formula & symmetry & system & theory & remark & computed E_gap [eV] & lab value \\
\hline
orthorhombic CrNb3V2 & Cmmm & - & HSEsol & - & 0.0 & - \\
HfNb4 & R-3m & - & HSE06 & - & 0.0 & - \\
monoclinic HgNa2S3SiTe & Cm & constrained to the Ag2HgSiS3Te lattice & r2SCAN+D3(BJ)-ATM & - & 1.2 & - \\
1T-Se2Ti & - & +1.5% [1-100]/[0001] shear strain & rVV10 & - & 0.0 & unstrained Se2Ti (P-3m1): band gap = 0.07 eV \\
orthorhombic Cs2Se3Ti & Cmcm & biaxially strained by +2% in the (010) plane & PBEsol & - & 0.9 & - \\
tetragonal B3N2P & I-4m2 & at p = 5 GPa & HSE06 & - & 2.4 & - \\
rock-salt OZn & Fm-3m & +0.75% uniaxial strain parallel to [001] & GW (G0W0@HSE06) & doubtful: the differences between the cells may be largely numerical noise or rounding & 3.1 & unstrained OZn (hexagonal): band gap = 3.2 eV (300 K, direct) \\
Ba2YAg5S6 & C2/m & +0.5% biaxial strain in the (010) plane & r2SCAN0 & - & 3.0 & - \\
tetragonal PdTa2 & I4/mcm & - & HSE12 & - & 0.0 & - \\
tetragonal BiI2O2Y & P4mm & biaxially strained by +2% in the (001) plane & DD-PBE0 & - & 2.7 & - \\
MgZn2WAs4 & I-42m & - & HSE06 & - & 0.0 & - \\
TaCo2As2 & P-3m1 & - & HSE06 & - & 0.0 & - \\